Simulation summary

crystal	space group	system	functional	theoretical band gap [eV]	observed
MgPbO3	R3c	-	SCAN	1.24	-
Y4Sc2InGaN8	Cm	-	DFT-PBE	0.79	-
(0001) Rh3Si2 surface	P-3m1	15.1 Å thick film	revPBE	0.00	-
(010) InAlN2 surface	Pna21	6.6 Å thick film	PBE+D3	1.34	Al0.5In0.5N (alloy, wurtzite, P63mc): optical gap 2.56 eV (film, sputtered on sapphire, degenerate n-type 10^20-10^21 cm-3, Burstein-Moss shifted)
Ga2TeS	R3m	-	SCAN	0.92	-
SrCaTi2O6	-	film, in (100) orientation,, t ≈ 8 Å, outermost O atoms replaced with S	PBE0+D3(BJ)	3.13	-
silicon(IV) oxide	P1	-	rVV10	5.43	SiO2 (phase not stated): band gap 9.2 eV
CdPbO2	P21/m	-	HSE06@PBE	1.81	-
AgAuS	Cmcm	(100) surface, 8.9 Å film	HSE06@PBE	1.81	-
Al3InP2As2	Fmm2	-	HSE06@PBE	1.92	-
W2Mo5	-	film, in (001) orientation,, thickness ≈ 10 Å, indexed as {411} in the underlying cubic cell, Ta substituted for the outermost Mo	DFT-r2SCAN	0.00	-
(11-20) InGaAs2 surface	P3m1	8.3 Å thick film	DFT-HSE06	1.93	bulk Ga0.5In0.5As (alloy, F-43m): band gap 0.75 eV
(110) MnFeNi surface	I4mm	8.6 Å thick film	r²SCAN+rVV10	0.00	-
(010) VCoCu surface	Imm2	7.0 Å thick film	DFT-PBE	0.00	-
tin(IV) oxide	P3221	-	r²SCAN+rVV10	2.17	SnO2 (rutile, P42/mnm): band gap 3.8 eV (powder, UV-vis-NIR diffuse reflectance)
(110) NiRhCuAl surface	Pmm2	8.6 Å thick film	DFT-PBE	0.00	-